When 1T-hafnium disulfide (pressurized to 2 GPa) is calculated with evGW0@PBEsol, the calculated direct gap E$_{g}$,dir is 2.934 eV.
When intermetallic PtNi (space group R$\bar{3}$m) is calculated with HSE06, the net magnetization is 0.63 μB/atom. As measured, Ni0.5Pt0.5 (alloy, Fm-3m) has a saturation moment per atom of 0.22 μB (average moment per atom).
When Cu$_{3}$TaS$_{2}$Te$_{2}$ (space group Cmm2) (uniaxial strain ε = -1.5% along [010]) is calculated with PBEsol, the static dielectric constant is 8.7.
When SrThBr$_{6}$ (strontium thorium bromide) (space group R$\bar{3}$) is calculated with PET-MAD-S 1.6 (machine-learned potential), the E$_{f}$ is -2.27 eV atom⁻¹.
When Pd$_{6}$GeSi$_{2}$ (space group P$\bar{6}$2m) is calculated with PBEsol, the elastic stiffness constant C$_{33}$ is 195.7 GPa, the elastic stiffness constant C$_{44}$ is 102.2 GPa, the Voigt-Reuss-Hill Poisson ratio ν$_{VRH}$ is 0.387, the aggregate compressional wave velocity V$_{P}$ is 5.079 km s⁻¹, the isotropic aggregate V$_{S}$ is 2.184 km s⁻¹ and the Debye temperature (elastic) is 303.5 K.
When ZrNiSi (zirconium nickel silicide) (space group P6$_{3}$mc) is calculated with PET-OMat-S (machine-learned potential), the E$_{f}$ is -0.86 eV atom⁻¹.
We ran LAK on HfZrSn2As2 (space group P4mm) and found that its mean atomic volume is 22.5 Å^3/atom.
We ran PBEsol on RbReCl6 (space group R-3) (-0.5% biaxial strain in the (10-10) plane) (remark: without LO-TO splitting) and found that its highest Γ-point phonon frequency is 374 cm⁻¹.
We ran r2SCAN on Cd$_{4}$Hg$_{2}$S$_{3}$TeSe$_{2}$ (space group Cm) ((001)-plane biaxial strain: -3.6%, cell clamped out of plane) (remark: without LO-TO splitting) and found that its highest Γ-point phonon frequency is 314 cm⁻¹.
When LaOsSi3 (space group I4mm) (-1% biaxial strain in the (001) plane) is calculated with HSE06, the mean density of states in a window of roughly ±0.2 eV centred on E$_{F}$ is 0.300 states/eV per atom, the strain-induced change in total energy is 2.625 meV/atom and the average in-plane stress (σ$_{xx}$ + σ$_{yy}$)/2 (tensile > 0) is -2.419 GPa.
When BiGaTe$_{3}$ (bismuth gallium telluride) (space group Cmc2$_{1}$) is calculated with r2SCAN+D3(BJ) (remark: without LO-TO splitting), the highest Γ-point phonon frequency is 227 cm⁻¹.
We ran PBEsol on intermetallic TaZrWMo (space group P4mm) and found that its mean density of states in a window of roughly ±0.2 eV centred on E$_{F}$ is 1.162 states/eV per atom, its average electron speed at the Fermi level is 4.856 10⁵ m/s, its isotropic shear modulus μ (Hill approximation) is 47.32 GPa, its E$_{Hill}$ is 131.6 GPa, its elastic stiffness constant C$_{11}$ is 286.5 GPa and its elastic stiffness constant C$_{12}$ is 178.7 GPa.
When intermetallic Y$_{3}$Pd$_{2}$Al (space group P4/mmm) is calculated with PBEsol, the ρλ figure of merit for basal-plane transport is 13.34 10⁻¹⁶ Ω m², the ρ$_{0}$ × λ (∥ c) is 14.75 10⁻¹⁶ Ω m², the Voigt-Reuss-Hill Poisson ratio ν$_{VRH}$ is 0.323, the aggregate compressional wave velocity V$_{P}$ is 4.457 km s⁻¹, the isotropic aggregate V$_{S}$ is 2.277 km s⁻¹ and the Debye temperature (elastic) is 273.1 K.
We ran rVV10 on orpiment (As2S3) (space group P21/c) and found that its E$_{f}$ is -0.25 eV atom⁻¹. Experiment gives As2S3 (P21/c) a formation enthalpy of -91.6 kJ/mol (orpiment, 298.15 K).
When MgMn2Se2Te (space group Imm2) (on the lattice of MgZn2Se2Te) is calculated with LDA, the mean density of states in a window of roughly ±0.2 eV centred on E$_{F}$ is 0.255 states/eV per atom, the spin polarisation of the electronic states near the Fermi level is -55.95 % and the maximum site-projected spin moment is 4.233 μB.
We ran PBEsol on rutile germanium dioxide (shear strain of +6.75% between the [001] and [110] directions) and found that its strain-induced change in total energy is 19.58 meV/atom and its shear stress is 9.861 GPa.
We ran BEEF-vdW on Bi$_{2}$LuO$_{4}$F (space group C2/m) and found that its average electron effective mass is 0.44 m_e.
We ran MACE-MPA-0+D3(BJ) (machine-learned potential) on K$_{4}$CuP$_{2}$S$_{8}$ (space group P$\bar{1}$) (remark: without LO-TO splitting) and found that its highest Γ-point phonon frequency is 553 cm⁻¹.
When LaHSe$_{2}$ (space group P2$_{1}$/m) is calculated with PBEsol, the E$_{f}$ is -1.25 eV atom⁻¹.
When intermetallic SrYZn$_{2}$Ga$_{2}$ (space group P$\bar{3}$m1) is calculated with r2SCAN, the lowest Γ-point phonon frequency excluding acoustic modes (imaginary reported as negative) is 79.19 cm⁻¹.
We ran r2SCAN on NiCr$_{2}$SnO$_{6}$ (nickel chromium tin oxide) (space group R3) (remark: doubtful) and found that its average electron effective mass is 2.14 m_e.
When Mg$_{2}$Hf$_{2}$AsP$_{3}$ (space group Pm) is calculated with r2SCAN, the lattice parameter a is 6.519 angstrom, the b lattice parameter is 3.761 angstrom, the unit-cell edge length c is 6.621 angstrom, the volumetric mass density is 6.208 g cm⁻³, the mean nearest-neighbour distance is 2.646 angstrom and the lattice parameter β (conventional cell) is 109.1 degrees.
When intermetallic SrLaAu$_{2}$Sn$_{2}$ (space group C2/m) is calculated with HSE06, the mean atomic volume is 27.3 Å^3/atom.
We ran PET-OMAD-S (machine-learned potential) on LaAgCdAs$_{2}$ (lanthanum silver cadmium arsenide) (space group P3m1) and found that its bulk modulus B is 68 GPa.
When Cs$_{2}$LaBiTe$_{4}$ (cesium lanthanum bismuth telluride) (space group P2/m) is calculated with PBEsol (remark: doubtful), the average electron effective mass is 0.26 m_e.
We ran PET-MAD-S 1.6 (machine-learned potential) on ScPt2Zn3 (space group P6/mmm) (remark: without LO-TO splitting) and found that its highest Γ-point phonon frequency is 297 cm⁻¹.
When BaScAuTe3 (space group P21/m) is calculated with PET-OMAD-S (machine-learned potential), the E$_{f}$ is -1.12 eV atom⁻¹.
We ran r2SCAN on Mn4Al3GaGe4 (space group I4mm) and found that its lowest Γ-point phonon frequency excluding acoustic modes (imaginary reported as negative) is 102.3 cm⁻¹.
When Co$_{3}$RhAs$_{4}$ (cobalt rhodium arsenide) (space group Pm) is calculated with r2SCAN, the volumetric mass density is 8.734 g cm⁻³, the mean nearest-neighbour distance is 2.323 angstrom, the lattice parameter a is 5.383 angstrom, the b lattice parameter is 3.482 angstrom, the unit-cell edge length c is 5.878 angstrom and the lattice parameter β (conventional cell) is 90.26 degrees.
We ran PET-OMAD-S (machine-learned potential) on BaAl$_{2}$Se$_{2}$Te$_{2}$ (space group Cccm) (under uniaxial strain of +2% in the [100] direction, other dimensions fixed) and found that its strain-induced change in total energy is 2.537 meV/atom and its longitudinal stress in uniaxial tension (+) or compression (−) is 1.279 GPa.
When intermetallic RuIrAu$_{2}$ (space group I$\bar{4}$m2) is calculated with PBEsol (remark: without LO-TO splitting), the highest Γ-point phonon frequency is 196 cm⁻¹.
When NaAgF$_{6}$ (sodium silver fluoride) (space group R$\bar{3}$m) (pressurized to 1.5 GPa) is calculated with HSE06+BSE, the E$_{b}$ (lowest direct exciton) is 3.263 eV and the lowest bright exciton energy is 2.524 eV.